Calculated properties

| Crystal | Symmetry | Case | Functional | Remark | Result | experimental value |
|---|---|---|---|---|---|---|
| Hg7S6Se | R3m | - | Stillinger-Weber (force field) | - | G_VRH 23.30 GPa; polycrystalline Young's modulus (Hill) 62.53 GPa; elastic stiffness coefficient c11 100.1 GPa; elastic stiffness coefficient c12 50.72 GPa; elastic stiffness coefficient c13 46.95 GPa; elastic stiffness coefficient c33 103.4 GPa | - |
| monoclinic CrMoAs4 | P2 | - | PET-OMat-S (machine-learned potential) | - | G_VRH 60.34 GPa; polycrystalline Young's modulus (Hill) 154.1 GPa; highest zone-center phonon frequency of the computed cell 296.9 cm⁻¹; Poisson's ratio from the Hill-averaged bulk and shear moduli 0.277; longitudinal wave velocity of the polycrystalline aggregate 5.382 km s⁻¹; transverse elastic wave velocity in the polycrystal 2.989 km s⁻¹ | - |
| hexagonal diamond silicon | P63/mmc | - | Tersoff (force field) | - | G_VRH 51.96 GPa; polycrystalline Young's modulus (Hill) 132.4 GPa; elastic stiffness coefficient c11 172.3 GPa; elastic stiffness coefficient c12 69.28 GPa; elastic stiffness coefficient c13 51.81 GPa; elastic stiffness coefficient c33 189.8 GPa | Si (Fd-3m): shear modulus = 67 GPa (polycrystal, 298 K), Young's modulus = 160 GPa (roughly) |
| orthorhombic Ga4PAs2Sb | Amm2 | - | SevenNet-l3i5+D3(BJ) (machine-learned potential) | - | G_VRH 28.44 GPa; polycrystalline Young's modulus (Hill) 74.46 GPa; Poisson's ratio from the Hill-averaged bulk and shear moduli 0.309; empirical-model Hv 4.295 GPa; longitudinal wave velocity of the polycrystalline aggregate 4.468 km s⁻¹; transverse elastic wave velocity in the polycrystal 2.349 km s⁻¹ | - |
| cubic magnesium stannide | - | - | PBEsol | - | G_VRH 28.08 GPa; polycrystalline Young's modulus (Hill) 69.53 GPa; elastic stiffness coefficient c11 76.41 GPa; elastic stiffness coefficient c12 28.10 GPa; elastic stiffness coefficient c44 31.06 GPa; Poisson's ratio from the Hill-averaged bulk and shear moduli 0.238 | shear modulus = 34.2 GPa (Voigt average from measured stiffnesses), C11 = 82.4 GPa (sound velocities), C12 = 20.8 GPa (300 K), C44 = 36.6 GPa (300 K) |
| tetragonal Ga3P2As | I-4m2 | - | GFN1-xTB (tight binding) | - | G_VRH 35.31 GPa; polycrystalline Young's modulus (Hill) 89.74 GPa; elastic stiffness coefficient c11 118.2 GPa; elastic stiffness coefficient c12 28.99 GPa; elastic stiffness coefficient c13 48.56 GPa; elastic stiffness coefficient c33 98.59 GPa | - |
| monoclinic Ni5Fe3Mn2 | P2/m | - | MEAM (force field) | doubtful: it relaxed to a cell whose proportions differ from the given one's by over 8% | G_VRH 61.86 GPa; polycrystalline Young's modulus (Hill) 165.6 GPa; Poisson's ratio from the Hill-averaged bulk and shear moduli 0.338; longitudinal wave velocity of the polycrystalline aggregate 5.561 km s⁻¹; transverse elastic wave velocity in the polycrystal 2.748 km s⁻¹; Debye temperature from elastic wave velocities 406.1 K | - |
| trigonal TaSi2C3 | P3m1 | - | SevenNet-l3i5 (machine-learned potential) | - | G_VRH 76.82 GPa; polycrystalline Young's modulus (Hill) 204.6 GPa; elastic stiffness coefficient c11 333.8 GPa; elastic stiffness coefficient c12 130.6 GPa; elastic stiffness coefficient c13 132.5 GPa; elastic stiffness coefficient c33 366.5 GPa | - |
| In2ScN3 | Cmc21 | - | PET-OMAD-S+D3(BJ) (machine-learned potential) | - | G_VRH 42.45 GPa; polycrystalline Young's modulus (Hill) 116.0 GPa; Poisson's ratio from the Hill-averaged bulk and shear moduli 0.366; longitudinal wave velocity of the polycrystalline aggregate 5.812 km s⁻¹; transverse elastic wave velocity in the polycrystal 2.672 km s⁻¹; Debye temperature from elastic wave velocities 365.6 K | - |
| cubic gallium arsenide | Pa-3 | keeping the InAs lattice | PET-OMAD-S (machine-learned potential) | - | G_VRH 26.34 GPa; polycrystalline Young's modulus (Hill) 56.57 GPa; elastic stiffness coefficient c11 59.19 GPa; elastic stiffness coefficient c12 3.61 GPa; elastic stiffness coefficient c44 25.41 GPa; Poisson's ratio from the Hill-averaged bulk and shear moduli 0.074 | unstrained GaAs (F-43m): Young's modulus = 117 GPa; unstrained GaAs (sphalerite, F-43m): Poisson's ratio = 0.29; unstrained GaAs (zincblende, F-43m): shear modulus = 48.8 GPa (isotropic polycrystal average) |
| tetragonal SnSiGe2 | P-4m2 | - | PET-OMAD-S (machine-learned potential) | - | G_VRH 28.41 GPa; polycrystalline Young's modulus (Hill) 73.58 GPa; elastic stiffness coefficient c11 103.9 GPa; elastic stiffness coefficient c12 30.37 GPa; elastic stiffness coefficient c13 45.90 GPa; elastic stiffness coefficient c33 85.98 GPa | - |
| orthorhombic lithium metaplumbate | Cmc21 | - | MACE-MPA-0 (machine-learned potential) | - | G_VRH 29.21 GPa; polycrystalline Young's modulus (Hill) 75.44 GPa; Poisson's ratio from the Hill-averaged bulk and shear moduli 0.291; longitudinal wave velocity of the polycrystalline aggregate 4.160 km s⁻¹; transverse elastic wave velocity in the polycrystal 2.257 km s⁻¹; Debye temperature from elastic wave velocities 319.0 K | - |
| MgCa2TeO6 | Fm-3m | - | SevenNet-l3i5 (machine-learned potential) | - | G_VRH 80.10 GPa; polycrystalline Young's modulus (Hill) 198.9 GPa; elastic stiffness coefficient c11 247.6 GPa; elastic stiffness coefficient c12 68.88 GPa; elastic stiffness coefficient c44 74.45 GPa; Poisson's ratio from the Hill-averaged bulk and shear moduli 0.242 | - |
| hexagonal Al2ScSb3 | P-6m2 | - | MACE-MPA-0 (machine-learned potential) | - | G_VRH 21.11 GPa; polycrystalline Young's modulus (Hill) 55.86 GPa; elastic stiffness coefficient c11 68.53 GPa; elastic stiffness coefficient c12 34.96 GPa; elastic stiffness coefficient c13 46.19 GPa; elastic stiffness coefficient c33 94.93 GPa | - |
| monoclinic InCu2ScO4 | C2/m | - | PBEsol | - | G_VRH 38.76 GPa; polycrystalline Young's modulus (Hill) 106.4 GPa; Poisson's ratio from the Hill-averaged bulk and shear moduli 0.373; longitudinal wave velocity of the polycrystalline aggregate 5.881 km s⁻¹; transverse elastic wave velocity in the polycrystal 2.650 km s⁻¹ | - |
| akimotoite (MgSiO3) | R-3 | - | rigid-ion Morse (force field) | - | G_VRH 76.78 GPa; polycrystalline Young's modulus (Hill) 202.9 GPa; elastic stiffness coefficient c11 361.7 GPa; elastic stiffness coefficient c12 154.0 GPa; elastic stiffness coefficient c13 81.88 GPa; elastic stiffness coefficient c33 353.9 GPa | shear modulus = 132 GPa (ilmenite structure, 298 K, isotropic average), C11 = 472 GPa (ilmenite, single crystal), C12 = 168 GPa (ilmenite structure, 298 K), C13 = 78 GPa (single crystal, Brillouin spectroscopy at room conditions), C33 = 382 GPa (ilmenite, single crystal); MgSiO3 (phase not stated): Young's modulus = 90 GPa (ceramic) |
| monoclinic HgCd7S8 | Cm | - | Stillinger-Weber (force field) | - | G_VRH 39.23 GPa; polycrystalline Young's modulus (Hill) 97.17 GPa | - |
| orthorhombic Co2VHfSi2 | Pmc21 | - | SevenNet-0 (machine-learned potential) | - | G_VRH 57.99 GPa; polycrystalline Young's modulus (Hill) 159.2 GPa | - |
| trigonal Ga2AlN3 | P3m1 | - | LDA | - | G_VRH 114.9 GPa; polycrystalline Young's modulus (Hill) 290.5 GPa; elastic stiffness coefficient c11 396.1 GPa; elastic stiffness coefficient c12 127.7 GPa; elastic stiffness coefficient c13 92.85 GPa | - |
| hexagonal In2TeSe | P63mc | - | rev-vdW-DF2 | - | G_VRH 12.16 GPa; polycrystalline Young's modulus (Hill) 31.01 GPa; elastic stiffness coefficient c11 52.49 GPa; elastic stiffness coefficient c12 16.54 GPa; elastic stiffness coefficient c13 10.95 GPa; elastic stiffness coefficient c33 32.36 GPa | - |
| orthorhombic Al4P3As | Pmm2 | - | GFN1-xTB (tight binding) | - | G_VRH 35.88 GPa; polycrystalline Young's modulus (Hill) 91.88 GPa; Poisson's ratio from the Hill-averaged bulk and shear moduli 0.280; empirical-model Hv 5.418 GPa; longitudinal wave velocity of the polycrystalline aggregate 6.635 km s⁻¹; transverse elastic wave velocity in the polycrystal 3.666 km s⁻¹ | - |
| monoclinic Al2In2P3Sb | Pm | - | r2SCAN+rVV10 | - | G_VRH 35.69 GPa; polycrystalline Young's modulus (Hill) 91.49 GPa; Poisson's ratio from the Hill-averaged bulk and shear moduli 0.282; empirical-model Hv 5.389 GPa; longitudinal wave velocity of the polycrystalline aggregate 5.315 km s⁻¹ | - |
| hexagonal MoCr2N3 | P-62c | - | SevenNet-l3i5 (machine-learned potential) | - | G_VRH 146.3 GPa; polycrystalline Young's modulus (Hill) 384.8 GPa; highest zone-center phonon frequency of the computed cell 641.5 cm⁻¹; E_rel (reference: P-62m ordering, 50% unlike pairs) 0.127 meV per atom; Poisson's ratio from the Hill-averaged bulk and shear moduli 0.315; longitudinal wave velocity of the polycrystalline aggregate 8.478 km s⁻¹ | - |
| rhombohedral CdB2ZrO6 | R-3 | - | MACE-MPA-0 (machine-learned potential) | - | G_VRH 53.06 GPa; polycrystalline Young's modulus (Hill) 139.4 GPa; elastic stiffness coefficient c11 247.3 GPa; elastic stiffness coefficient c12 100.1 GPa; elastic stiffness coefficient c13 81.82 GPa; elastic stiffness coefficient c33 146.5 GPa | - |
| Cs5SrCaP3 | I-4m2 | - | PET-OMat-S+D3(BJ) (machine-learned potential) | - | G_VRH 11.06 GPa; polycrystalline Young's modulus (Hill) 28.24 GPa; elastic stiffness coefficient c11 34.48 GPa; elastic stiffness coefficient c12 19.97 GPa; elastic stiffness coefficient c13 11.38 GPa; elastic stiffness coefficient c33 36.28 GPa | - |
| Mn3Ni | Pm-3m | - | MACE-MPA-0 (machine-learned potential) | - | G_VRH 105.1 GPa; polycrystalline Young's modulus (Hill) 242.0 GPa; elastic stiffness coefficient c11 201.2 GPa; elastic stiffness coefficient c12 73.07 GPa; elastic stiffness coefficient c44 146.4 GPa; Poisson's ratio from the Hill-averaged bulk and shear moduli 0.151 | - |
| LiAgTa2O6 | R3 | - | MACE-MPA-0 (machine-learned potential) | - | G_VRH 64.76 GPa; polycrystalline Young's modulus (Hill) 163.0 GPa; elastic stiffness coefficient c11 208.6 GPa; elastic stiffness coefficient c12 61.05 GPa; elastic stiffness coefficient c13 68.88 GPa; elastic stiffness coefficient c33 197.0 GPa | - |
| monoclinic NbCuO3 | Cc | - | MACE-MPA-0+D3(BJ) (machine-learned potential) | - | G_VRH 39.77 GPa; polycrystalline Young's modulus (Hill) 110.5 GPa; relative energy vs. the R-3c polymorph -1.77 meV per atom; Poisson's ratio from the Hill-averaged bulk and shear moduli 0.389; longitudinal wave velocity of the polycrystalline aggregate 6.043 km s⁻¹; transverse elastic wave velocity in the polycrystal 2.579 km s⁻¹ | - |
| orthorhombic NbHf4N5 | Immm | - | PET-OMat-S (machine-learned potential) | - | G_VRH 124.4 GPa; polycrystalline Young's modulus (Hill) 321.9 GPa; Poisson's ratio from the Hill-averaged bulk and shear moduli 0.294; longitudinal wave velocity of the polycrystalline aggregate 5.812 km s⁻¹; transverse elastic wave velocity in the polycrystal 3.138 km s⁻¹; Debye temperature from elastic wave velocities 461.6 K | - |
| cubic GeTiO4 | F-43m | keeping the GeSiO4 lattice | rigid-ion Morse (force field) | - | G_VRH 8.78 GPa; polycrystalline Young's modulus (Hill) 25.95 GPa; elastic stiffness coefficient c11 193.1 GPa; elastic stiffness coefficient c12 192.6 GPa; elastic stiffness coefficient c44 28.23 GPa; Poisson's ratio from the Hill-averaged bulk and shear moduli 0.478 | - |
| cubic Cd3ZnSe4 | P-43m | - | PBEsol | - | G_VRH 18.07 GPa; polycrystalline Young's modulus (Hill) 48.89 GPa; elastic stiffness coefficient c11 69.81 GPa; elastic stiffness coefficient c12 48.28 GPa; elastic stiffness coefficient c44 25.56 GPa | - |
| tetragonal Sr2NaSiCl | P4mm | - | PET-MAD-S 1.6 (machine-learned potential) | - | G_VRH 10.48 GPa; polycrystalline Young's modulus (Hill) 26.29 GPa; elastic stiffness coefficient c11 59.44 GPa; elastic stiffness coefficient c12 5.19 GPa; elastic stiffness coefficient c13 1.83 GPa; elastic stiffness coefficient c33 31.89 GPa | - |